Within PET-MAD-S 1.6 (machine-learned potential), WMoRuPt (space group Pmmm) is found to have a G_Hill of 152.3 GPa, a Hill-averaged Young's modulus of 388.4 GPa, a Voigt-Reuss-Hill Poisson ratio ν_VRH of 0.275, a longitudinal sound velocity vl (polycrystalline) of 5.522 km/s, a vt (polycrystal) of 3.078 km/s and an elastic Debye temperature θD of 415.0 K. In the lab, AlN (F-43m) shows a smallest direct gap of 5.93 eV (film, spectroscopic ellipsometry). Within sX-LDA, AlN (space group F-43m) is found to have a computed Eg^dir of 5.161 eV.